Calculated properties

We ran GGA-PBE on P substituting for S in zinc-blende ZnS (space group F-43m) (1 in 16) and found that its a-axis lattice constant is 5.449 Å, its average nearest-neighbor distance at the 4-coordinate dopant site is 2.318 Å and its relative change in volume per atom is 0.122 %.

We ran r²SCAN on In2Al2As3P (space group Fmm2) and found that its a-axis lattice constant is 8.231 Å, its unit-cell parameter b is 8.257 Å and its lattice constant c is 11.69 Å.

Experimentally, TlBiS2 (R-3m) has a = 4.15 Å (rhombohedral). When thallium bismuth sulfide (space group R-3m) is calculated with GGA-PBEsol, the a-axis lattice constant is 4.083 Å, the lattice constant c is 21.64 Å, the theoretical density is 7.614 g/cc, the mean NN distance is 2.902 Å and the smallest interatomic separation is 2.830 Å.

Measurements on NiP2 (Pa-3) find a = 5.471 Å (pyrite, single crystal) and a density of 4.7 g/cm³ (pyrite). When cubic NiP2 (space group Pa-3) is calculated with GGA-PBEsol, the a-axis lattice constant is 5.396 Å, the theoretical density is 5.100 g/cc, the mean NN distance is 2.211 Å and the smallest interatomic separation is 2.191 Å.

Measurements on SiO2 (P3221) find a = 4.913, c = 5.404 Å (quartz (low, below 573 C)) and a density of 2.65 g/cm³ (β-quartz (low-temperature form, trigonal), 293 K). We ran GGA-PBE on alpha-quartz SiO2 (space group P3221) and found that its a-axis lattice constant is 5.025 Å, its lattice constant c is 5.519 Å, its theoretical density is 2.480 g/cc and its smallest interatomic separation is 1.636 Å.

When Si₃C₂Ge (space group P3m1) is calculated with GGA-PBEsol, the a-axis lattice constant is 3.267 Å, the lattice constant c is 8.893 Å, the theoretical density is 3.655 g/cc, the mean NN distance is 1.946 Å and the smallest interatomic separation is 1.582 Å.

When Ta₂WSi₆ (space group C222) is calculated with GGA-PBEsol, the a-axis lattice constant is 4.696 Å, the unit-cell parameter b is 8.209 Å, the lattice constant c is 6.517 Å, the theoretical density is 9.441 g/cc, the mean NN distance is 2.545 Å and the smallest interatomic separation is 2.530 Å.

When TiTaSi₄ (space group C2) is calculated with GGA-PBE, the a-axis lattice constant is 3.556 Å, the unit-cell parameter b is 13.80 Å and the lattice constant c is 3.589 Å.

We ran r²SCAN on Hg substituting for Al in Ta4AlC3 (space group P63/mmc) (12.5% Hg) and found that its a-axis lattice constant is 3.126 Å, its lattice constant c is 24.27 Å, its average nearest-neighbor distance at the 12-coordinate dopant site is 3.027 Å and its relative change in volume per atom is 0.557 %.

We ran r²SCAN on LuVS4 (space group I41/amd) and found that its a-axis lattice constant is 8.793 Å, its lattice constant c is 7.188 Å, its theoretical density is 4.232 g/cc, its mean NN distance is 2.235 Å and its V–neighbour distance averaged over the 4 closest atoms is 2.129 Å.

We ran GGA-PBE on Ge substituting for B in B2Te5 (space group I4/m) (1 in 8) and found that its a-axis lattice constant is 8.010 Å, its lattice constant c is 6.290 Å, its average nearest-neighbor distance at the 4-coordinate dopant site is 2.697 Å and its relative change in volume per atom is 2.618 %.

When a C-on-N substitution (CN) (site 2 of 2) in TaNbN (space group Cm) (11.1% C doping) is calculated with GGA-PBEsol, the a-axis lattice constant is 5.278 Å, the unit-cell parameter b is 9.144 Å, the lattice constant c is 4.924 Å, the average nearest-neighbor distance at the 6-coordinate dopant site is 2.150 Å and the relative change in volume per atom is 0.447 %.

We ran rev-vdW-DF2 on an As-on-Te substitution (AsTe) (site 5 of 7) in GeBi₂Sb₂Te₇ (space group P3m1) (1-in-21 replacement) and found that its a-axis lattice constant is 4.317 Å, its average nearest-neighbor distance at the 6-coordinate dopant site is 2.930 Å and its relative change in volume per atom is -1.649 %.

When WMoRu₆ (space group P-6m2) is calculated with r²SCAN, the a-axis lattice constant is 5.473 Å and the lattice constant c is 4.339 Å.

We ran r²SCAN on Th₂Co₁₇ (space group R-3m) and found that its a-axis lattice constant is 8.339 Å and its lattice constant c is 12.19 Å.

When BeS (F-43m) is measured, a = 4.863 Å (zinc blende, 298 K, X-ray diffraction) and the density is 2.36 g/cm³ (cubic, 298 K). We ran GGA-PBE on B3 beryllium sulfide and found that its a-axis lattice constant is 4.876 Å, its theoretical density is 2.353 g/cc, its mean NN distance is 2.111 Å and its S–neighbour distance averaged over the 4 closest atoms is 2.111 Å.

Experiment gives Cu3TeS3Cl (R3m) a = 7.35, c = 10.387 Å (diffraction). When Cu₃TeS₃Cl (space group R3m) is calculated with r²SCAN, the a-axis lattice constant is 7.337 Å and the lattice constant c is 10.29 Å.

We ran GGA-PBEsol on a N-on-C substitution (NC) (next to 4 Si) in TaSi₂C₂Sn (space group Imm2) (10% N doping) and found that its a-axis lattice constant is 2.991 Å, its unit-cell parameter b is 3.046 Å, its lattice constant c is 18.95 Å, its average nearest-neighbor distance at the 4-coordinate dopant site is 1.889 Å and its relative change in volume per atom is -0.742 %.

We ran PBE+D3(BJ) on Cl substituting for Se (site 1 of 2) in Sn4S3Se2Te3 (space group Pm) (1 in 4) and found that its a-axis lattice constant is 6.704 Å, its unit-cell parameter b is 3.898 Å, its lattice constant c is 12.27 Å, its average nearest-neighbor distance at the 3-coordinate dopant site is 2.837 Å and its relative change in volume per atom is 0.760 %.

As measured, TiO2 (P42/mnm) has a = 4.58 Å (rutile) and a density of 4.24 g/cm³ (rutile, specific gravity of mineral). We ran GGA-PBE on rutile (titanium dioxide) and found that its a-axis lattice constant is 4.637 Å, its lattice constant c is 2.963 Å, its theoretical density is 4.165 g/cc, its mean NN distance is 1.956 Å and its smallest interatomic separation is 1.956 Å.

When rubidium tetrafluoroborate (space group Cmcm) is calculated with GGA-PBEsol, the a-axis lattice constant is 7.759 Å, the unit-cell parameter b is 7.073 Å, the lattice constant c is 7.946 Å, the theoretical density is 2.624 g/cc, the mean NN distance is 1.645 Å and the Rb–neighbour distance averaged over the 8 closest atoms is 2.896 Å.

We ran GGA-PBE on CaCdAsI (space group Pmm2) and found that its a-axis lattice constant is 4.665 Å, its unit-cell parameter b is 4.990 Å, its lattice constant c is 6.846 Å, its theoretical density is 3.692 g/cc, its mean NN distance is 2.784 Å and its As–neighbour distance averaged over the 4 closest atoms is 2.722 Å.

We ran LDA on RuIrCo (space group P3m1) and found that its a-axis lattice constant is 2.626 Å, its lattice constant c is 6.269 Å, its theoretical density is 15.63 g/cc, its mean NN distance is 2.530 Å and its smallest interatomic separation is 2.511 Å.

When Ge₂Si₃ (space group Imm2) is calculated with GGA-PBEsol, the a-axis lattice constant is 3.913 Å, the unit-cell parameter b is 3.916 Å and the lattice constant c is 27.63 Å.

We ran GGA-PBEsol on an O-on-N substitution (ON) (next to 3 Mo and 3 W) in WMo₃N₄ (space group P-6m2) (25% O doping) and found that its a-axis lattice constant is 2.828 Å and its average nearest-neighbor distance at the 6-coordinate dopant site is 2.399 Å.

We ran GGA-PBEsol on InGaSb₂ (space group P3m1) and found that its a-axis lattice constant is 4.449 Å, its lattice constant c is 7.365 Å, its theoretical density is 5.629 g/cc, its mean NN distance is 2.698 Å and its In–neighbour distance averaged over the 4 closest atoms is 2.788 Å.

When RuNiSi4 (space group C2/m) is calculated with GGA-PBE, the a-axis lattice constant is 12.56 Å, the unit-cell parameter b is 3.841 Å, the lattice constant c is 7.011 Å, the theoretical density is 5.369 g/cc, the mean NN distance is 2.347 Å and the lattice parameter β (conventional cell) is 95.41 degrees.

We ran GGA-PBE on a Si-on-In substitution (SiIn) in delafossite copper indium oxide (1-in-7 replacement) and found that its a-axis lattice constant is 3.291 Å, its lattice constant c is 17.45 Å, its average nearest-neighbor distance at the 6-coordinate dopant site is 1.853 Å and its relative change in volume per atom is -4.098 %.

When O substituting for N in CaGaN (space group P4/nmm) (1 in 8) is calculated with GGA-PBEsol, the a-axis lattice constant is 3.531 Å, the lattice constant c is 7.421 Å, the mean distance between the dopant and the closest atom is 1.915 Å and the relative change in volume per atom is -0.660 %.

We ran GGA-PBE on BiSbSeTe₂ (space group Pm) and found that its a-axis lattice constant is 7.452 Å, its unit-cell parameter b is 4.305 Å, its lattice constant c is 10.79 Å, its theoretical density is 6.526 g/cc, its mean NN distance is 2.954 Å and its lattice parameter β (conventional cell) is 102.3 degrees.

When NbMoN₂ (space group Pmm2) is calculated with r²SCAN, the a-axis lattice constant is 2.855 Å, the unit-cell parameter b is 2.908 Å and the lattice constant c is 5.036 Å.

Experiment gives Re2N (P63/mmc) a = 2.83, c = 9.88 Å (synchrotron powder X-ray diffraction). When Re₂N (space group P6₃/mmc) is calculated with GGA-PBE, the a-axis lattice constant is 2.859 Å, the lattice constant c is 9.861 Å, the theoretical density is 18.39 g/cc, the mean NN distance is 2.181 Å and the smallest interatomic separation is 2.181 Å.